Simulation summary

r²SCAN+rVV10 predicts that GaAsO4 (gallium(III) arsenate) (P2_1/c, No. 14) has a mean atomic volume of 11.8 Å^3/atom. In experiments on GaAsO4 (P3121), the volume is 13.61 Å³/atom (173 K, diffraction). a hybrid's calculation of manganese's light (HSE06 ΔSCF on r²SCAN+U's structure, scaled to measurement) gives rock-salt MgSe (Fm-3m) a luminescence energy of divalent manganese of 1.93 eV. r²SCAN predicts that Zr3In (Pm-3m) has a net spin moment of 0.00 μB/atom. r²SCAN predicts that Al10Ni8Ca (P4/mmm, No. 123) (no spin) has a ρ of 4.79 g/cm³, a cohesive energy of the solid of 4.49 eV per atom and a DOS(E_F) of 0.458 per eV per atom. HSE06 gives AgSr2LiSe2F2 (P-4m2, No. 115) a computed energy band gap of 2.80 eV. r²SCAN+rVV10 gives the (210) surface of CuBS2 (Pna21) (remark: may be polar) a γ_surf of 0.69 J/m^2. HSE06 predicts that TiSm2O5 (Pnma, No. 62) has a ρ of 6.27 g/cm³ and an energy relative to competing phases of -35 meV/atom. r²SCAN gives Bi2Sn2O7 (Cc) a ΔH_f of -1.63 eV per atom. r²SCAN+rVV10 gives KB3C2N2 (P-6, No. 174) a mean atomic volume of 12.9 Å^3/atom. r²SCAN gives a (211)-oriented Ir2TbP surface (Pnma, No. 62) a γ_surf of 1.35 J/m^2. HSE06 predicts that Al2CuPS2 (I-4m2, No. 119) has a computed E_g^dir of 2.27 eV. r²SCAN gives the (012) surface of Ca18Mg5PtO24 (P1) a γ_surf of 0.84 J/m^2. r²SCAN gives cubic cadmium thioindate a r2SCAN-calculated ε_inf of 6.37. In the lab, CdIn2S4 (Fd-3m) shows an electronic permittivity of 6.5. the RPA on parting layers (on PBEsol's orbitals, with r²SCAN+rVV10's spacing and relaxation) predicts that Bi3SbS6 (Cm, No. 8) has an exfoliation energy per unit area at the RPA level of 19.5 meV Å⁻². r²SCAN gives Sr4Ag3As4 (P63/mmc) a net spin moment of 0.00 μB/atom. HSE06 gives Mg3Sc2O6 (C2/m) a mean atomic volume of 10.8 Å^3/atom. r²SCAN gives the (20-21) surface of LaCo3Pt2 (P6/mmm) a workfunction of 3.67 eV. r²SCAN predicts that HfLuBa2HO5 (Cmcm, No. 63) has a r2SCAN-calculated ε_inf of 4.28. r²SCAN predicts that ErCsS2 (R-3m, No. 166) has a mean atomic volume of 28.4 Å^3/atom. r²SCAN+rVV10 predicts that As2S3 (diarsenic trisulfide) (I2_13, No. 199) has a mean atomic volume of 41.8 Å^3/atom. In experiments on As2S3 (P21/c), the volume is 23.38 Å³/atom (diffraction). the study of adsorption in HSE06+D4 (starting from r²SCAN's structures) gives a (0001)-oriented Ti3Hf6Sc3AsTe23 surface (P31m, No. 157) a COOH adsorption energy (HSE06+D4) of -1.11 eV, a HCOO adsorption energy (HSE06+D4) of -0.93 eV and an adsorption energy of COOH relative to that of HCOO at the HSE06-D4 level of -0.18 eV. r²SCAN predicts that Pd8Fe (I4/mmm, No. 139) has a ΔH_f of -0.10 eV per atom. HSE06 predicts that Sr2YGa2S6F (P-421m) has a computed E_g^dir of 3.84 eV. r²SCAN predicts that a (10-12)-oriented Cu3RbTe2 surface (P-3m1, No. 164) has a γ_surf of 0.24 J/m^2. r²SCAN predicts that MoCaSrBaO6 (F-43m, No. 216) has a ΔH_f of -2.90 eV per atom. r²SCAN gives a (20-21)-oriented Os8HfSc3 surface (P3m1, No. 156) a γ_surf of 2.82 J/m^2. r²SCAN+rVV10 predicts that RbLi2Sc3O6 (P2/m) has a computed energy band gap of 4.00 eV. HSE06 predicts that Cu2TeS3 (Cc, No. 9) has a computed energy band gap of 1.54 eV. r²SCAN+rVV10 gives Rh3RuCs2Sb4 (Cm, No. 8) a ΔH_f of -0.51 eV per atom. DD-r²SCANH with spin-orbit coupling gives Cu2Li4AsP (Pmn2_1, No. 31) a smallest vertical gap relative to the band gap E_g, both from DD-r2SCANH of 0.40 eV. HSE06 predicts that K5C2N4Br (I4/mmm, No. 139) has a computed E_g^dir of 4.18 eV and a computed band gap with SOC of 3.77 eV. r²SCAN+rVV10 predicts that InRa2Sb2F (P2_12_12_1, No. 19) has an energy relative to competing phases of -39 meV/atom.